| Crystal | Symmetry | Case | Functional | Remark | Magnetization M [μ_B/atom] | lab value |
|---|---|---|---|---|---|---|
| Eu3Al2P4 | C2/c | - | PBE+U | - | 2.33 | - |
| cubic strontium ferrate(IV) | - | spins ferromagnetic | PBEsol | - | 0.69 | SrFeO3 (Pm-3m): saturation moment per atom = 0.7 μB (in a saturating field, 4 K, pulsed-field magnetization along [111]) |
| Li₄TaCo₃O₈ | R3̄m | -4.5% uniaxial strain along [0001], other dimensions held | PBEsol | doubtful | 0.62 | - |
| Fe₃Ge | Pm3̄m | - | MS2 | - | 1.59 | saturation moment per atom = 1.65 μB (cubic) |
| NdSn₂Pb | P4/mmm | - | LAK | - | 0.92 | - |
| FePt2Ni | Pmmm | -1.2% uniaxial strain along [001] | PBE | - | 1.05 | - |
| BaCo₄InO₇ | Cmc2₁ | - | PBE+U | - | 0.08 | - |
| Fe4Co3Pd | Im-3m | +3% uniaxial strain along [111], other dimensions held | LDA | - | 2.03 | - |
| NaScMn₂O₆ | I4̄2m | - | r2SCAN | not the ground state | 0.60 | - |
| orthorhombic chromium orthovanadate | - | -1.5% uniaxial strain along [001] | SCAN | - | 0.50 | - |
| SrLa2FeO6 | R-3 | - | LDA | - | 0.20 | - |
| rhombohedral lanthanum orthoferrite | - | at 6 GPa | HSE06 | - | 0.00 | LaFeO3 (orthorhombic perovskite, Pnma) at ambient pressure: saturation moment per atom = 0.0088 μB (single crystal, in a saturating field, weak ferromagnetic moment of canted antiferromagnet) |
| L12 FeNi3 | Pm-3m | +1% biaxial strain in the (001) plane | PBEsol | - | 1.17 | unstrained FeNi3 (Pm-3m): saturation moment per atom = 1.183 μB (magnetic induction) |
| MnFeCoNi₅ | Pmm2 | +1% biaxial strain in the (001) plane | PBE | - | 1.34 | - |
| CsCoNO4 | Pna21 | - | PBE+U | - | 0.00 | - |
| InFeO₃ | Cmcm | - | PBE+U | - | 0.00 | - |
| dinickel germanide | P6₃/mmc | on the lattice of Pd2Ge | PBEsol | - | 0.00 | - |
| RuFe₅Pt₂ | Cmmm | - | WC | - | 1.60 | - |
| MnZnS₂ | Cm | +1% biaxial strain in the (001) plane, other dimensions held | r2SCAN+rVV10 | - | 0.00 | - |
| Mg2LaNi9 | R-3m | - | PW91 | doubtful | 0.00 | - |
| VNi₁₂Ga₃ | P4/mmm | - | PBE | - | 0.08 | - |
| Ni₂₁Pb₂C₆ | Fm3̄m | - | PBE | - | 0.00 | - |
| Ca₅Fe₂V₃O₁₄ | P1 | - | r2SCAN | - | 0.04 | - |
| CrTi₄NbN₆ | P3̄m1 | - | PBEsol | - | 0.17 | - |
| BaMnPAs | I4/mmm | +1.6% biaxial strain in the (110) plane | PBEsol | - | 0.00 | - |
| ordered FeSe₀.₅Te₀.₅ | P4/nmm | +3% uniaxial strain along [110] | PBE+D3(BJ) | - | 0.94 | - |
| nickel thiophosphate | C2/m | +0.5% biaxial strain in the (001) plane | PBE+D3(BJ) | - | 0.00 | - |
| LiMnVF₆ | P4₂nm | - | MS2 | - | 0.78 | - |
| Na2FeO3 | Cmc21 | +1% biaxial strain in the (001) plane | revTPSS | - | 0.00 | - |
| La2Pd7Ni2Sb3 | Cmcm | - | PBE | - | 0.00 | - |
| BaEuNi₄P₄ | C2/m | -1.2% biaxial strain in the (100) plane | PBEsol | - | 0.69 | - |
| Mn₂NCl | P3m1 | spins ferromagnetic | revTPSS | - | 0.90 | - |